Computed values

At the LAK level, a two-dimensional crystal of rhombohedral Mo4Se7S (space group R3m, No. 160) (N = 2 layers) shows a calculated band gap Eg of 1.31 eV.

At the r²SCAN level, the (100) tetragonal Ca2CuO2Cl2 surface (space group I4/mmm, No. 139) (d_slab = 7.7 Å) shows a calculated band gap Eg of 0.00 eV. Experimentally, bulk Ca2CuO2Cl2 (I4/mmm) has a band gap of 2.0 eV (single crystal, 77 K, scanning tunnelling spectroscopy).

At the DFT-LDA level, a sheet of Sb2SeTe2 (space group R3m) (2 layers) shows a calculated band gap Eg of 0.32 eV. When bulk Sb2SeTe2 (alloy, R-3m) is measured, the band gap is 0.38 eV (4.2 K, infrared transmission).

At the HSE level, orthorhombic Li2HOI (space group Pnma, No. 62) shows a calculated band gap Eg of 5.40 eV.

At the GGA-PBE level, the (100) monoclinic Mo2CoS4 surface (space group C2/m, No. 12) (d_slab = 11.0 Å) shows a calculated band gap Eg of 0.00 eV.

According to GGA-PBE, the (11-20) w-BN surface (space group P63mc, No. 186) (d_slab = 5.1 Å) has a calculated band gap Eg of 3.92 eV. As measured, bulk BN (h-BN, P63/mmc) has a band gap of 6.1 eV.

At the WC level, the (111) bcc Fe surface (space group Im-3m, No. 229) (d_slab = 5.6 Å) shows a calculated band gap Eg of 0.00 eV. When bulk Fe (Im-3m) is measured, the band gap is 0 eV (a metal, no gap).

According to HSE, monoclinic Ta3VSe8 (space group C2/m, No. 12) has a calculated band gap Eg of 0.00 eV.

According to HSE, the (11-20) alpha-LiAlO2 surface (space group R-3m, No. 166) (d_slab = 12.7 Å) has a calculated band gap Eg of 5.10 eV.

At the GGA-PBE level, the (0001) surface of alpha-quartz GeO2 (space group P3221) (7.5 Å film) shows a calculated band gap Eg of 3.02 eV. When bulk GeO2 (hexagonal, quartz type, P3121) is measured, the band gap is 6.6 eV.

At the r²SCAN+D4 level, monoclinic In4GaBP3As3 (space group Cm, No. 8) shows a calculated band gap Eg of 0.56 eV.

At the GGA-PBEsol level, monoclinic GeSn2N4 (space group Pm, No. 6) shows a calculated band gap Eg of 0.48 eV.